According to r2SCAN, KCrN₂ (R32) has a mass density of 3.22 g/cm^3, a formation energy with respect to competing phases of 9 meV atom⁻¹ and a DOS at the Fermi level of 0.34 per eV per atom.
According to r2SCAN, Nb2VS4 (Pmma) has a heat of formation of -1.37 eV/atom.
At the r2SCAN+U level, FeTcO₃ (Cc) shows a theoretical direct band gap of 1.11 eV.
According to r2SCAN, rutile MgF₂ (P4₂/mnm) has a cell volume per atom of 10.8 Å³/atom. Measurements on it find a volume of 10.87 Å³/atom (diffraction).
According to r2SCAN, K₂Ba₃Nb₂Re₂O₁₃ (C2/m) has a magnetic moment per atom of 0.00 μ_B/atom.
At the HSE06 level, NaFeO₂ (P2₁3) shows a heat of formation of -1.69 eV/atom. As measured, Na2Fe2O4 (phase not stated) has a formation enthalpy of -1330.5 kJ/mol (298 K).
According to r2SCAN+rVV10, Ag4MnO3S (P1) has a heat of formation of -0.89 eV/atom.
According to r2SCAN, BaMgSn2Se6 (P-62m) has a magnetic moment per atom of 0.00 μ_B/atom.
At the r2SCAN+U level, La₂CuAlO₆ (P2₁/c) shows a magnetic moment per atom of 0.00 μ_B/atom.
At the r2SCAN level, CoB (Pnma) shows a theoretical band gap Eg of 0.00 eV. When it is measured, the band gap is 0 eV (a metal, no gap).
According to r2SCAN, anatase HfO2 (I41/amd) has a magnetic moment per atom of 0.00 μ_B/atom.
According to r2SCAN, Mn₂Au₃Si (P2₁/m) has a cell volume per atom of 16.9 Å³/atom.